When rhombohedral Hf₂Si₃C₄Ge in R3m (pressurized to 6 GPa) is calculated with HISS, the computed E_g is 0.0 eV.
When CdBiS2I in C2/m is calculated with DD-r²SCANH, the computed E_g is 2.6 eV.
When ZrRhBi in F-43m (+2% biaxial strain in the (001) plane, other dimensions held) is calculated with r2SCAN, the computed E_g is 1.0 eV.
When tetragonal Al₄GeAs₂Se in I4̄2m is calculated with HSE06, the computed E_g is 1.8 eV.
We ran rVV10 on orthorhombic FeC₄O₄ in Ibam (keeping the RuC₄O₄ lattice) and found that its computed E_g is 1.5 eV.
When Sn4S2SeTe in R3m (on the lattice of Pb4S2SeTe) is calculated with r2SCAN, the computed E_g is 0.3 eV.
We ran HSE06 on orthorhombic AcLuS₃ in Cmcm and found that its computed E_g is 1.8 eV.
We ran HSE06 on rhombohedral GeSi₆C in R3m and found that its computed E_g is 0.0 eV.
We ran DD-r²SCANH on tetragonal LiSrAs in P4/nmm and found that its computed E_g is 1.7 eV.
We ran vdW-DF-C09 on trigonal SrMg₂H₆ in P3̄1m (biaxial ε_∥ = -1.5%, (112̄0) plane) and found that its computed E_g is 3.0 eV.
When CdP2 (P43212) is measured, the band gap is 2.02 eV (single crystal, 293 K). We ran HSE06 on tetragonal CdP₂ and found that its computed E_g is 2.1 eV.
Measurements on unstrained TiGe2 (Fddd) find a band gap of 0 eV (metallic, no gap). When C54 TiGe2 in Fddd (+1% biaxial strain in the (001) plane, other dimensions held) is calculated with HSE03, the computed E_g is 0.0 eV.
We ran HSE06+D3(BJ) on monoclinic Ga₄TeSeS₂ in Cm and found that its computed E_g is 1.7 eV.
When orthorhombic Ba₂AuAgAs₂ in Amm2 is calculated with HSE06, the computed E_g is 0.0 eV.
When monoclinic Si₆CSn₅ in C2 is calculated with N12, the computed E_g is 0.0 eV.
When unstrained ZrSi (B27, Pnma) is measured, the band gap is 0 eV (metallic, no gap). We ran OFR2 on beta-ZrSi in Cmcm (biaxial ε_∥ = +3%, (010) plane) and found that its computed E_g is 0.0 eV.